Computed values

Li$_2$ZrP$_2$ in P-3m1, no. 164 by DFT-PBEsol → enthalpy of formation -0.97 eV atom⁻¹
MgScAuCu in F-43m, no. 216 by DFT-PBEsol → enthalpy of formation -0.49 eV atom⁻¹
BeZnPb$_2$N$_4$ in I-4, no. 82 by DFT-PBEsol → enthalpy of formation 0.20 eV atom⁻¹
AgZnIn2 in Amm2 by mBEEF (remark: doubtful: it includes the strain energy of another functional's geometry) → enthalpy of formation 0.00 eV atom⁻¹
K$_2$NaLiTeSe in I2$_1$2$_1$2$_1$, no. 24 by PET-OMat-S (machine-learned potential) → enthalpy of formation -1.08 eV atom⁻¹
Ga$_4$N$_3$P in Pm, no. 6 by PBEsol+D3(BJ) (remark: doubtful: it includes the strain energy of another functional's geometry) → enthalpy of formation -0.35 eV atom⁻¹
MgZnHf$_4$In$_6$ in C2/m, no. 12 by DFT (LDA) (remark: doubtful: it includes the strain energy of another functional's geometry) → enthalpy of formation -0.22 eV atom⁻¹
HfLuB$_4$ in Pmmm, no. 47 by DFT-PBEsol → enthalpy of formation -0.93 eV atom⁻¹
Co$_2$TaSi$_3$ in P-4m2, no. 115 by PET-OMat-S (machine-learned potential) → enthalpy of formation -0.44 eV atom⁻¹
Ga$_5$AlSb$_6$ in P31m, no. 157 by DFT (LDA) (remark: doubtful: it includes the strain energy of another functional's geometry) → enthalpy of formation -0.12 eV atom⁻¹
ScTiRh in P4/nmm, no. 129 by hybrid DFT (HSE06) → enthalpy of formation -0.75 eV atom⁻¹
NbMo$_2$RuN$_4$ in P3m1, no. 156 by AM05 (remark: doubtful: it includes the strain energy of another functional's geometry) → enthalpy of formation -0.43 eV atom⁻¹
Cu$_2$HgSiS$_2$Se$_2$ in Fmm2, no. 42 by PET-OMAD-S (machine-learned potential) → enthalpy of formation -0.36 eV atom⁻¹
SrZnC$_2$O$_6$ in R-3, no. 148 by hybrid DFT (HSE06) → enthalpy of formation -1.95 eV atom⁻¹
marcasite-type ruthenium diantimonide by DFT-PBEsol → enthalpy of formation -0.26 eV atom⁻¹; vs expt.: formation enthalpy -50.4 kJ/mol (give or take 0.016, by direct synthesis calorimetry)
MgZn$_3$Ge$_2$O$_8$ in R-3m, no. 166 by DFT (r2SCAN) → enthalpy of formation -1.92 eV atom⁻¹